Calculations on Cl$_{8}$NbSc (space group P2) with PBE+D3(BJ) yield a calculated lowest direct bandgap of 1.596 eV.

With HSE06@PBE, we obtain for beta-trisilicon tetranitride (at 10 GPa) a calculated lowest direct bandgap of 6.177 eV. Measurements on Si3N4 (Fd-3m) at ambient pressure find a band gap of 5.05 eV.

Calculations on CoFe$_{2}$Pd (space group P$\bar{6}$m2) with vdW-DF yield a N(E) within ~0.2 eV of E$_{F}$ of 1.249 states/eV per atom, a mean Fermi speed of 2.280 10⁵ m/s, a spin polarisation near the Fermi level of -75.51 % and a highest spin moment of any atom of 2.715 μB.

With RPBE, we obtain for anatase (titanium(IV) oxide) (-2% biaxial strain in the (110) plane) a frequency of the lowest Γ-point optical mode (negative values denote imaginary frequencies) of 75.70 cm⁻¹.

Calculations on Co$_{4}$Fe$_{3}$Pt (space group Cmmm) (-1.2% uniaxial strain along [001]) with EAM (force field) (remark: doubtful: it relaxed to a cell whose proportions differ from the given one's by over 8%) yield a strain-induced change in total energy of 1.086 meV/atom and a uniaxial stress σ (positive in tension) of -2.516 GPa.

Calculations on As$_{3}$In$_{4}$Sb (space group Cm) (+1% biaxial strain in the (001) plane) with PBEsol yield a longest As bond length in the first coordination shell of 2.694 Å and a strain along the (001) plane normal of -0.957 %.

With PBE, we obtain for a two-dimensional (2D) nanosheet of HfSTe (+0.5% biaxial strain in its plane) (remark: doubtful) a N(E) within ~0.2 eV of E$_{F}$ of 0.155 states/eV per atom.

Calculations on As$_{4}$Mg$_{3}$Y$_{2}$ (space group P$\bar{4}$3m) with r2SCAN yield an atomic volume of 28.9 Å³ per atom.

With PBEsol, we obtain for SbSe$_{2}$Te$_{2}$V (space group P2/m) (+1% biaxial strain in the (100) plane) a lattice constant a of 5.943 Å, a length of lattice vector b of 3.680 Å, a unit cell dimension c of 7.082 Å, a ρ of 6.281 g cm⁻³, a mean nearest-neighbour distance of 2.599 Å and a minimum first-shell coordination distance d$_{min}$ of Se of 2.461 Å.

With PBE+D4, we obtain for CaCl$_{2}$Cs$_{2}$H$_{2}$ (space group P4/mmm) (on the lattice of Rb2CaH2Cl2) an electron effective mass of 1.28 m0.

Calculations on LuO$_{8}$Ta$_{2}$Y (space group C2) with SevenNet-l3i5+D3(BJ) (machine-learned potential) yield a Hill shear modulus of 72.82 GPa and a Hill Young's modulus E$_{H}$ of 189.5 GPa.

Calculations on cubic strontium titanium trioxide (space group Pm$\bar{3}$m) (-3.6% biaxial strain in the (110) plane) with revPBE yield a calculated lowest direct bandgap of 1.970 eV. When unstrained SrTiO3 (cubic perovskite, Pm-3m) is measured, the smallest direct gap is 3.75 eV (Γ-Γ).

Calculations on BiInS$_{2}$ (space group P$\bar{6}$m2) with PBEsol yield a ρ of 5.777 g cm⁻³, a mean nearest-neighbour distance of 2.705 Å, a lattice constant a of 3.825 Å, a unit cell dimension c of 8.798 Å and an average nearest-neighbor distance at the 6-coordinate Bi site of 2.803 Å.

With PBE, we obtain for GaN$_{3}$Sc$_{2}$ (space group P$\bar{3}$m1) a Hill shear modulus of 104.1 GPa, a Hill Young's modulus E$_{H}$ of 266.4 GPa, an elastic stiffness constant C$_{11}$ of 396.8 GPa, an elastic stiffness constant C$_{12}$ of 125.3 GPa and an elastic stiffness constant C$_{13}$ of 90.87 GPa.

Calculations on zirconium titanate (ZrTiO$_{4}$) (space group P$\bar{4}$m2) with PBE (remark: doubtful) yield an electron effective mass of 1.02 m0.

Calculations on MoN$_{2}$Ti (space group P$\bar{3}$m1) (at 15 GPa) with PBEsol yield a lattice constant a of 2.789 Å, a unit cell dimension c of 5.474 Å, a ρ of 7.735 g cm⁻³ and a mean nearest-neighbour distance of 2.099 Å.

With PBEsol, we obtain for CN$_{5}$Nb$_{2}$Zr$_{4}$ (space group Pm) (+2% biaxial strain in the (100) plane) a lattice constant a of 5.451 Å, a length of lattice vector b of 3.254 Å, a unit cell dimension c of 7.946 Å, a ρ of 7.456 g cm⁻³, a mean nearest-neighbour distance of 2.242 Å and a minimum first-shell coordination distance d$_{min}$ of Nb of 2.211 Å.

With revPBE, we obtain for cubic barium metastannate (-1.5% uniaxial strain along [001]) an electron effective mass of 0.14 m0. Experiment gives BaSnO3 (Pm-3m) an electron mass of 0.35 m_e (film, 9e+19 carriers per cm³, La-doped, heteroepitaxial on SrTiO3, IR spectroscopy).

Calculations on GeHf$_{2}$O$_{8}$Sn (space group Cmm2) (at 4 GPa) with r2SCAN yield an electron effective mass of 0.44 m0.

Calculations on AlGa$_{2}$PSb$_{2}$ (space group Imm2) with rSCAN yield a calculated lowest direct bandgap of 0.452 eV.

With PBEsol, we obtain for HfN$_{2}$Ti (space group P4/mmm) (-0.8% uniaxial strain along [110]) a lattice constant a of 3.083 Å, a unit cell dimension c of 4.371 Å, a ρ of 10.17 g cm⁻³, a mean nearest-neighbour distance of 2.170 Å, a minimum first-shell coordination distance d$_{min}$ of N of 2.170 Å and a longest N bond length in the first coordination shell of 2.190 Å.

Calculations on GeO$_{6}$Si$_{2}$ (space group C2) (+2% biaxial strain in the (001) plane) with PBEsol yield an electron effective mass of 0.53 m0.

With SCAN, we obtain for Li$_{2}$S$_{4}$SnZn (space group I$\bar{4}$) an electron effective mass of 0.40 m0.

With LAK, we obtain for FTa$_{2}$ (space group Fmmm) a N(E) within ~0.2 eV of E$_{F}$ of 0.601 states/eV per atom and a mean Fermi speed of 4.900 10⁵ m/s.